Simulation summary

When TaPtSi (space group F-43m) is calculated with MACE-MPA-0 (machine-learned potential) (remark: without LO-TO splitting), the top optical phonon is 236 cm-1.
We ran PBEsol on CsCl-type CuY (remark: without LO-TO splitting) and found that its top optical phonon is 148 cm-1.
We ran PET-OMat-S+D3(BJ) (machine-learned potential) on trigonal Ga2PAs (space group P3m1) (remark: without LO-TO splitting) and found that its top optical phonon is 347 cm-1.
We ran CHGNet 0.3.0 (machine-learned potential) on orthorhombic TaTi (space group Cmmm) (+2.4% uniaxial strain along [100]) (remark: without LO-TO splitting) and found that its top optical phonon is 150 cm-1.
When α-lithium aluminium oxide (space group R-3m) (-0.75% biaxial strain in the (0001) plane) is calculated with PBEsol (remark: without LO-TO splitting), the top optical phonon is 724 cm-1.
When tetragonal AuPdSb (space group P4/nmm) is calculated with MACE-MPA-0 (machine-learned potential) (remark: without LO-TO splitting), the top optical phonon is 148 cm-1.
We ran PBEsol on monoclinic AlSc2YN4 (space group P2/m) (remark: without LO-TO splitting) and found that its top optical phonon is 686 cm-1.
We ran PET-OMat-S (machine-learned potential) on rhombohedral Ga2TeS (space group R-3m) (remark: without LO-TO splitting) and found that its top optical phonon is 141 cm-1.
When trigonal InAgAsCl (space group P3m1) (+1% biaxial strain in the (0001) plane) is calculated with r²SCAN (remark: without LO-TO splitting), the top optical phonon is 231 cm-1.
We ran Stillinger-Weber (force field) on rhombohedral Cd2SSe (space group R3m) (-1% biaxial strain in the (0001) plane) (remark: without LO-TO splitting) and found that its top optical phonon is 367 cm-1.
When rock-salt caesium fluoride (space group Fm-3m) (+4.5% biaxial strain in the (001) plane) is calculated with LDA (remark: without LO-TO splitting), the top optical phonon is 166 cm-1. As measured, CsF (Fm-3m) has a highest zone-centre phonon of 127 cm⁻¹ (film, far-infrared transmission).
When marcasite-type RuAs2 (space group Pnnm) is calculated with PBE (remark: without LO-TO splitting), the top optical phonon is 293 cm-1.
We ran MACE-MPA-0 (machine-learned potential) on cubic Zr2SrBaO6 (space group Fm-3m) (remark: without LO-TO splitting) and found that its top optical phonon is 780 cm-1.
When trigonal Zn2MgSe3 (space group P3m1) is calculated with MACE-MPA-0 (machine-learned potential) (remark: without LO-TO splitting), the top optical phonon is 305 cm-1.
When tetragonal SnTiCa2O6 (space group I4/m) is calculated with MACE-MPA-0 (machine-learned potential) (remark: without LO-TO splitting), the top optical phonon is 770 cm-1.
We ran SevenNet-0 (machine-learned potential) on rhombohedral Zr2NO (space group R-3m) (remark: without LO-TO splitting) and found that its top optical phonon is 450 cm-1.
We ran rigid-ion Morse (force field) on MgZn3O4 (space group P3m1) (remark: without LO-TO splitting) and found that its top optical phonon is 678 cm-1.
We ran PBEsol on SrPt2 (space group Fd-3m) (remark: without LO-TO splitting) and found that its top optical phonon is 197 cm-1.
We ran PET-OMat-S+D3(BJ) (machine-learned potential) on tetragonal Cu2BaPI (space group I4mm) (remark: without LO-TO splitting) and found that its top optical phonon is 344 cm-1.
When Al5B2P7 (space group Imm2) is calculated with PET-OMat-S+D3(BJ) (machine-learned potential) (remark: without LO-TO splitting), the top optical phonon is 688 cm-1.
When hexagonal WSiC2 (space group P63mc) is calculated with AM05 (remark: without LO-TO splitting), the top optical phonon is 796 cm-1.
When PdTe2 (space group P-3m1) (at 1.5 GPa) is calculated with r²SCAN (remark: without LO-TO splitting), the top optical phonon is 182 cm-1.
When germanium is calculated with LDA (remark: without LO-TO splitting), the top optical phonon is 296 cm-1. Measurements on it find a highest zone-centre phonon of 301 cm⁻¹ (diamond type, Raman scattering).
When cubic cadmium monosulfide (space group F-43m) (on the lattice of CdSe) is calculated with PBE+D3(BJ) (remark: without LO-TO splitting), the top optical phonon is 180 cm-1. Measurements on unstrained CdS (wurtzite, P63mc) find a zone-centre TO phonon of 239 cm⁻¹ (E1).